First-principles data

Calculations on the zirconium titanium platinum silicide ZrTi2Pt3Si3 [P3m1, trigonal] (+2% (0001) biaxial strain) with M08-SO yield a computed Eg of 3.5 eV.
With DFT (PBEsol), we obtain for Au2Ni2TeO6 [C2/m] (remark: not the ground state) a computed Eg of 0.0 eV.
With evGW0@r2SCAN, we obtain for the barium yttrium molybdenum oxide Ba3Y2MoO9 [P-3m1, trigonal] a computed Eg of 3.9 eV.
Calculations on Ag4SiGeS6 [P1, triclinic] (uniaxial strain ∥ [100]: +2%, transverse dimensions constant) with r2SCAN meta-GGA yield a computed Eg of 1.1 eV.
With HSE06 hybrid DFT, we obtain for Li2CdSiSe4 [I-42m, tetragonal] a computed Eg of 2.8 eV.
With HSE06 hybrid DFT, we obtain for WSi3C4 [R3m, rhombohedral] a computed Eg of 0.0 eV.
Calculations on ScAu2Zn intermetallic [Fm-3m, cubic] with HSE06 hybrid DFT yield a computed Eg of 0.0 eV.
With HSE06 hybrid DFT, we obtain for ZrSn3S7Te [P3m1, trigonal] (-0.8% [1-100] uniaxial strain) a computed Eg of 0.0 eV.
Calculations on C3FBrTe3 [P21/c, monoclinic] (under 4 GPa) with DFT-LDA yield a computed Eg of 0.6 eV.
Calculations on SiH4 [I-43m] (at 1 GPa) with TPSSh yield a computed Eg of 7.8 eV.
With DFT (PBEsol), we obtain for Cs2AgCuBr6 [I4/mmm] a computed Eg of 0.0 eV.
With HSE06@PBE, we obtain for the rubidium yttrium sulfide RbYS2 [R-3m, rhombohedral] a computed Eg of 3.4 eV. Experiment gives RbYS2 (R-3m) a band gap of 4.04 eV (doped, band edge in photoluminescence excitation).
Calculations on Fe3Pt2Pd intermetallic [P4/mmm, tetragonal] (moments aligned ↑↑↓) with HSE06 hybrid DFT yield a computed Eg of 0.0 eV.
With DFT (PBEsol), we obtain for GeSiO4 [Fdd2] (-1.5% uniaxial strain along [001]) a computed Eg of 4.4 eV.
With HSE06 hybrid DFT, we obtain for MgAgAlSe3 [Cm] a computed Eg of 1.9 eV.
Calculations on ordered Sn0.3125Ge0.625Si0.0625 [P3m1, trigonal] with HSE06 hybrid DFT yield a computed Eg of 0.0 eV.
With HISS, we obtain for wurtzite AlN [P63mc, hexagonal] (under +2.25% shear between [11-20] and [1-100]) a computed Eg of 6.8 eV. Experiment gives unstrained AlN (wurtzite, P63mc) a band gap of 6.0 eV (300 K).
Calculations on tetragonal PdS (-1.2% [100] uniaxial strain) with r2SCAN0 yield a computed Eg of 1.6 eV. Experimentally, unstrained PdS (P42/m) has a band gap of 1.6 eV.
With DFT (PBEsol), we obtain for Ti5Al4 [P63/mcm] (on the lattice of Zr5Al4) a computed Eg of 0.0 eV.
Calculations on IrSiP [Pmn21, orthorhombic] (+1.5% (010) biaxial strain) with DFT (PBEsol) (remark: doubtful: the gap is so narrow that the bands may be crossed or inverted) yield a computed Eg of 0.1 eV.
Calculations on Ba2RhAu intermetallic [R3m, rhombohedral] with r2SCAN meta-GGA yield a computed Eg of 0.0 eV.
With MGGAC, we obtain for Cd3S2Te [P63mc, hexagonal] a computed Eg of 1.0 eV.
With DD-r2SCANH, we obtain for C2H7N3O2 [P-1, triclinic] a computed Eg of 7.3 eV.
With r2SCAN+D4, we obtain for C4N5S3 [P-1, triclinic] (+1% [010] uniaxial strain) a computed Eg of 0.0 eV.
With r2SCAN meta-GGA, we obtain for SbGaO3 [Pnma, orthorhombic] (lattice fixed to that of SbInO3) a computed Eg of 2.7 eV.
Calculations on Hf7Mo intermetallic [P4/mmm, tetragonal] with HSE06 hybrid DFT yield a computed Eg of 0.0 eV.
Calculations on Ga4B3N7 [R3, rhombohedral] with optB88-vdW yield a computed Eg of 3.7 eV.
Calculations on the vanadium tungsten silicide V2WSi6 [C222, orthorhombic] (uniaxial strain ∥ [001]: +2%, transverse dimensions constant) with DFT (PBEsol) yield a computed Eg of 0.0 eV.
Calculations on TaPt4S6Se4 [P3m1, trigonal] with rSCAN yield a computed Eg of 0.0 eV.
With r2SCAN meta-GGA, we obtain for layered LiNiO2 [R-3m, rhombohedral] (under 2 GPa) a computed Eg of 0.0 eV. Experimentally, LiNiO2 (R-3m) at ambient pressure has a band gap of 0.4 eV (powder).
With HSE06 hybrid DFT, we obtain for the strontium indium gallium oxide SrInGaO4 [Imma, orthorhombic] (lattice fixed to that of BaInGaO4) a computed Eg of 3.0 eV.
Calculations on InMoN2 [Pmm2] with MS-PBEl yield a computed Eg of 0.0 eV.